Simulation summary

r²SCAN+rVV10, corrected for spin-orbit coupling gives rock-salt PbTe [Fm-3m] a computed band-gap energy of 0.09 eV. Experiment gives it a band gap of 0.29 eV (cubic, 300 K). r²SCAN, corrected for spin-orbit coupling gives tetragonal CsAuI3 perovskite [I4/mmm, #139] a computed band-gap energy of 0.71 eV. Experimentally, it has a band gap of 1.06 eV (powder, optical absorption edge). HISS gives RuIn3 [P4_2/mnm, #136] (at the r²SCAN equilibrium geometry) a computed band-gap energy of 0.61 eV. HSE06 with spin-orbit coupling gives SnP2S6 [R3, #146] (at the r2SCAN+rVV10 geometry) a computed band-gap energy of 2.16 eV. Experimentally, SnP2S6 (R3) has a band gap of 2.3 eV (layered rhombohedral R3, single crystal, UV-Vis-NIR transmission). PBE0 predicts that KTaO3 [Pm-3m] has a computed band-gap energy of 4.33 eV. In the lab, KTaO3 (Pm-3m) shows a band gap of 3.5 eV (perovskite). HSEsol predicts that ceria (CeO2) has a computed band-gap energy of 3.69 eV. In experiments on it, the band gap is 3.2 eV (fluorite, single crystal, UV-visible absorption). G0W0@r²SCAN, plus r²SCAN's shift by spin-orbit coupling gives zinc germanate [R-3, #148] (at the r²SCAN equilibrium geometry) a computed band-gap energy of 4.87 eV. Experiment gives Zn2GeO4 (R-3) a band gap of 4.68 eV. r²SCAN predicts that pyrite-type zinc disulfide has a computed band-gap energy of 1.82 eV. As measured, ZnS2 (Pa-3) has a band gap of 2.7 eV. B3LYP predicts that copper indium telluride [I-42d, #122] (at the r2SCAN+rVV10 geometry) has a computed band-gap energy of 1.22 eV. Experiment gives it a band gap of 1.06 eV. r²SCAN0 predicts that defect chalcopyrite cadmium thiogallate [I-4, #82] has a computed band-gap energy of 4.33 eV. In the lab, CdGa2S4 (I-4) shows a band gap of 3.44 eV (defect chalcopyrite, 298 K). HSEsol predicts that KSb [P21/c] has a computed band-gap energy of 1.21 eV. Experimentally, it has a band gap of 0.9 eV. PBEsol predicts that hydrophilite (calcium chloride) has a computed band-gap energy of 5.35 eV. Measurements on it find a band gap of 10.5 eV (single crystal, XPS and quantum yield).